KGdTe4 (P4/nbm): theory against experiment

Lattice constant a. Calculations give 6.744 Å with PBEsol. Experiment gives 6.843 Å.

Volume. Calculations give 33.21 Å³/atom with PET-OMat-S+D3(BJ) (machine-learned potential), 31.79 Å³/atom with LDA+U, 33.23 Å³/atom with PBEsol, 34.8 Å³/atom with r²SCAN, 35.32 Å³/atom with PBE, 33.79 Å³/atom with r²SCAN+rVV10 and 35.49 Å³/atom with PET-OMat-S (machine-learned potential). Measurements give 33.85 Å³/atom (diffraction).

Lattice constant c. Calculations give 8.768 Å with PBEsol. In the lab it is 8.676 Å.